Simulation summary

Crystal; Space group; System; Theory; Remark; Result; lab value
In2Ga2N3Sb; R3m; -; DFT-HSE06; -; formation energy 0.1 eV per atom; -
MgAgAsO4; Cmcm; -; r2SCAN+D3(BJ); without LO-TO splitting; highest zone-center phonon frequency 897 cm⁻¹; -
Cu2InAlSeS3; No. 1; -; DFT-PBEsol; -; "longitudinal speed of sound in a polycrystal 5.071 km/s; transverse speed of sound in a polycrystal 2.526 km/s; elastic Debye temperature 310.3 K"; -
W2Ta; Cmcm; -; optB88-vdW; -; density of states within about 0.2 eV of the Fermi level 0.409 states/eV per atom; -
Y2H2Te3Se; No. 6; -; HSE06+D3; -; "mean distance from Se to its nearest neighbour 2.899 Å; mean distance from Te to its nearest neighbour 2.088 Å"; -
CaSO4; Cmcm; -; DFT-r2SCAN; -; "density 2.731 g/cm³; mean distance to the nearest neighbour 1.615 Å; lattice constant a 5.346 Å; lattice constant b 8.185 Å; lattice constant c 7.566 Å; mean distance from the Ca site to its 6 nearest neighbours 2.374 Å"; density = 2.96 g/cm³ (anhydrous), a = 6.992, b = 6.24, c = 6.999 Å (diffraction, on the paper's own axes)
Sr2RuAlO6; Fm-3m; -; WC; not the ground state; "density of states within about 0.2 eV of the Fermi level 0.285 states/eV per atom; spin polarisation near the Fermi level 14.63 %; largest spin moment on one atom 1.224 μB"; -
Zn8SeTe7; No. 156; (10-10) biaxial strain, ε = -1%; DD-r2SCANH; -; calculated band gap 1.9 eV; -
Ag2P2O7; No. 12; sheared by +2.25% between the [001] and [010] axes; DFT-PBEsol; -; lowest optical phonon at the zone centre (negative if imaginary) 50.23 cm⁻¹; -
Ti3N4; No. 12; -; DFT-r2SCAN; -; volume 11 Å³ per atom; -
WPt3In2; No. 123; -; DFT-r2SCAN; without LO-TO splitting; highest zone-center phonon frequency 155 cm⁻¹; -
ScZrRuCo; No. 99; (100) biaxial strain, ε = +1.2%; DFT-HSE06; -; lowest optical phonon at the zone centre (negative if imaginary) 127.9 cm⁻¹; -
alpha′-Ag3In; No. 221; sheared by +5.4% between the [110] and [001] axes; r2SCAN+rVV10; -; "density of states within about 0.2 eV of the Fermi level 0.283 states/eV per atom; mean Fermi velocity 12.68 10⁵ m/s; shear stress 1.952 GPa"; -
In6PAs5; No. 21; -; DFT-PBEsol; -; bulk modulus 57 GPa; -
MgYNiCu; No. 216; same cell size and shape as MgScNiCu; SCAN; -; net magnetic moment 0.0 μB per atom; -
Ag2CuRu; No. 119; -; DFT-r2SCAN; -; "Drude plasma energy (along c) 5.452 eV; resistivity times mean free path, ρλ (mean over directions) 11.62 10⁻¹⁶ Ω m²; resistivity times mean free path, ρλ (in the basal plane) 11.31 10⁻¹⁶ Ω m²; resistivity times mean free path, ρλ (along c) 12.30 10⁻¹⁶ Ω m²"; -